Calculated properties

BeCdZnSe3 [Imm2, #44], -1.2% uniaxial strain along [010] / MACE-MPA-0 (machine-learned potential) / E_strained − E_unstrained: 0.799 meV atom⁻¹ / longitudinal stress in uniaxial tension (+) or compression (−): -0.921 GPa
YInAl2O6 [Cm, #8] / DFT-r2SCAN / electron band mass: 0.35 mₑ
TiCu4 [I4/m] / PET-OMat-S (machine-learned potential) / compression modulus: 137 GPa
Ag2SiO3 (silver metasilicate) [P212121, #19], -1.6% uniaxial strain along [010] / DFT-HSE06 / theoretical bandgap: 1.98 eV
C6H8N2O4S [P21/m, #11] / rVV10 (remark: doubtful) / directionally averaged hole effective mass (harmonic mean): 7.406 mₑ
O2IF [Cc] / r²SCAN+D3(BJ) (remark: doubtful) / directionally averaged hole effective mass (harmonic mean): 2.364 mₑ
Li3BiO4 [I-43m, #217], on the lattice of Li3NbO4 / DFT-HSE06 / theoretical bandgap: 3.20 eV
ordered In0.5Ga0.25Al0.25As [I-42m, #121] / MACE-MPA-0 (machine-learned potential) / E_f: -0.31 eV atom⁻¹
Y2Zn2Cd [P4/mbm, #127] / HSEsol (remark: doubtful) / near-Fermi-level density of states (DOS, window half-width ≈ 0.2 eV): 0.574 states/eV per atom
rocksalt lutetium bismuthide, -1.5% uniaxial strain along [001], other dimensions held / DFT-PBEsol / frequency of the lowest Γ-point optical mode (negative values denote imaginary frequencies): 119.9 cm^-1
ScLaSe3 [P21/m, #11] / DFT-HSE06 / electron band mass: 0.79 mₑ
ordered Ge0.75Si0.25C [P-6m2, #187], +2% uniaxial strain along [11-20] / GW (G0W0@r²SCAN) / theoretical bandgap: 2.09 eV
NpNi2Si2 [I4/mmm, #139] / DFT (LDA) (remark: not the ground state) / near-Fermi-level density of states (DOS, window half-width ≈ 0.2 eV): 2.026 states/eV per atom / spin polarisation near the Fermi level: 59.54 % / largest on-site spin moment: 3.071 Bohr magnetons
Li2MgI4 [Imma] / DFT-HSE06 / atomic volume: 30.4 Å^3/atom
Sc2Ru3Co [R-3m, #166], +2% uniaxial strain along [0001], other dimensions held / PBEsol+DMFT / max. long-lived d moment (PM state): 0.344 Bohr magnetons / instantaneous d-shell moment (maximum over sites): 1.532 Bohr magnetons / quasiparticle mass enhancement: 1.331
FePtNi14 [Amm2, #38], -2.25% biaxial strain in the (100) plane / MACE-MPA-0 (machine-learned potential) / E_strained − E_unstrained: 17.43 meV atom⁻¹ / mean in-plane stress σ∥ (positive = tensile): -11.61 GPa
hcp ruthenium metal [P63/mmc, #194], +0.8% biaxial strain in the (0001) plane / DFT-r2SCAN / atomic volume: 13.7 Å^3/atom; vs expt.: unstrained Ru (P63/mmc): volume = 13.55 Å³/atom (diffraction)
CdPbSSe [R3m, #160] / LDA (VWN) / electron band mass: 0.20 mₑ
ordered Cd2PdGa0.5Al0.5 [P-6m2, #187] / PET-OMat-S (machine-learned potential) / E_f: -0.32 eV atom⁻¹
SrMg2Ag4 [I4/mmm, #139], +3% uniaxial strain along [110] / DFT-PBEsol / atomic volume: 20.9 Å^3/atom
cotunnite hafnium dioxide / GLLB-SC / electron band mass: 0.89 mₑ
HfVMo2N2 [Amm2, #38], on the lattice of TiVMo2N2 / PBEsol+DMFT / max. long-lived d moment (PM state): 0.141 Bohr magnetons / instantaneous d-shell moment (maximum over sites): 1.744 Bohr magnetons / quasiparticle mass enhancement: 1.175
BiSbSe3 [Cm, #8] / MACE-MPA-0 (machine-learned potential) / transverse sound velocity vt of the polycrystalline aggregate: 1.216 km/s / elastic-constant Debye temperature TD: 127.3 K
Xe [P63/mmc] / HSE06+D3 / atomic volume: 72.0 Å^3/atom
CaPb2Nb3O9 [P-3m1, #164] / PBEsol+DMFT / max. long-lived d moment (PM state): 0.182 Bohr magnetons / instantaneous d-shell moment (maximum over sites): 1.492 Bohr magnetons / quasiparticle mass enhancement: 1.203
ordered GaTe0.5Se0.5 [P63mc, #186] / SOGGA11-X / theoretical bandgap: 2.84 eV; vs expt.: GaTe0.5Se0.5 (alloy, monoclinic, C2/m): band gap = 1.8 eV (nanostructure, photoluminescence)
Ru3PtNiAl5 [P4mm, #99] / DFT-r2SCAN / elastic stiffness coefficient c33: 366.5 GPa / elastic stiffness coefficient c44: 113.0 GPa / Poisson's ratio (Voigt–Reuss–Hill average): 0.281 / vL (polycrystal): 6.323 km/s / transverse sound velocity vt of the polycrystalline aggregate: 3.491 km/s / elastic-constant Debye temperature TD: 490.4 K
Mn7Sn [Fm-3m, #225] / DFT-r2SCAN / atomic volume: 16.2 Å^3/atom
Ta6O [C2/m, #12], at 6 GPa / PET-MAD-S 1.6 (machine-learned potential) / atomic volume: 15.8 Å^3/atom
BeZn3Se2Te2 [Pmm2, #25] / AM05 / directionally averaged hole effective mass (harmonic mean): 0.244 mₑ / median photon energy hν for optical transitions: 4.916 eV
ZrTaHf6 [Amm2, #38] / optB86b-vdW / E_f: 0.08 eV atom⁻¹
Hf3Ti3CoSb2 [P-62m], on the lattice of Hf3Zr3CoSb2 / SG4 / near-Fermi-level density of states (DOS, window half-width ≈ 0.2 eV): 0.848 states/eV per atom